compound & space group & theory & volume [Å³/atom] & experiment \\
\hline
ordered Mg0.75Zn0.25Se0.5S0.5 & Cm & PET-OMAD-S (machine-learned potential) & 23 & - \\
Ti2CN & P4/mmm & PET-OMat-S (machine-learned potential) & 10 & - \\
Cs2SnBr2I4 & Imm2 & DFT (PBE) & 46 & - \\
LaYSc2O6 & Pmn2_1 & DFT (PBEsol) & 13 & - \\
LaRh2As2 & P4/nmm & PET-OMat-S (machine-learned potential) & 19 & - \\
baddeleyite (ZrO2) & - & MACE-MPA-0+D3(BJ) (machine-learned potential) & 12 & volume 11.72 Å³/atom (diffraction) \\
ordered InTe0.5Se0.5 & Cm & PET-OMat-S+D3(BJ) (machine-learned potential) & 32 & - \\
ordered Ta0.5Nb0.5Te4 & P422 & DFT (r2SCAN) & 30 & - \\
In & I4/mmm & PET-OMat-S (machine-learned potential) & 28 & volume 26.02 Å³/atom (diffraction) \\
TaZrTi2Si4 & Pm & DFT (PBEsol) & 15 & - \\
ordered Al0.5In0.5B2N3 & Cm & DFT (PBE) & 10 & - \\
ScSbSe2Te & R3m & PBE+D3(BJ) & 26 & - \\
ordered PtSi0.25Ge0.75 & Pm & DFT (PBE) & 17 & - \\
Pt3Au & C2/c & PET-OMAD-S (machine-learned potential) & 15 & - \\
ordered In0.5Ga0.5S0.5Se0.5 & R3m & r2SCAN+D3(BJ) & 25 & - \\
PbTiO3 & I4/mcm & RPBE & 13 & PbTiO3 (P4mm): volume 12.63 Å³/atom (diffraction) \\
CsRbSnI6 & F-43m & DFT (LDA) & 38 & - \\
Bi5SbTe5Se & P3m1 & PBE+D3(BJ) & 32 & - \\
FeCo & Cmmm & DFT (PBE) & 11 & FeCo (Pm-3m): volume 11.66 Å³/atom (diffraction) \\
Ni3Al4 & C2/m & DFT (PBE) & 14 & - \\
hexagonal close-packed Zn & - & PET-OMat-S (machine-learned potential) & 15 & volume 15.21 Å³/atom (diffraction) \\
CoZn4O5 & Immm & MACE-MPA-0 (machine-learned potential) & 10 & - \\
ilmenite-type LiTaO3 & - & MACE-MPA-0 (machine-learned potential) & 12 & LiTaO3 (R3c): volume 10.56 Å³/atom (diffraction) \\
Al3N2P & Imm2 & DFT (PBE) & 13 & - \\